compound; space group; system; theory; volume [Å³ per atom]; measured
Pb3Ca; #221; -; RPBE; 31.8; volume = 29.25 Å³/atom (diffraction)
TaZrCSi; #160; -; PBEsol; 14.8; -
V3Co2Ni2C7; Cmcm; -; PBE; 8.5; -
WN2; Fd-3m; -; PBEsol; 25.6; WN2 (R-3m): volume = 13.18 Å³/atom (diffraction)
Ti4CN3; Pmmm; at 9 GPa; PBEsol; 9.2; -
Mo4TaTi; #10; -1.5% biaxial strain parallel to (001); r2SCAN; 15.8; -
CdZnHg3SeTe4; #8; +1.6% biaxial strain parallel to (010); PET-MAD-S 1.6 (machine-learned potential); 33.3; -
Al2Ni9Nb; #123; [100] axis strained uniaxially by -0.75%; optB88-vdW; 11.7; -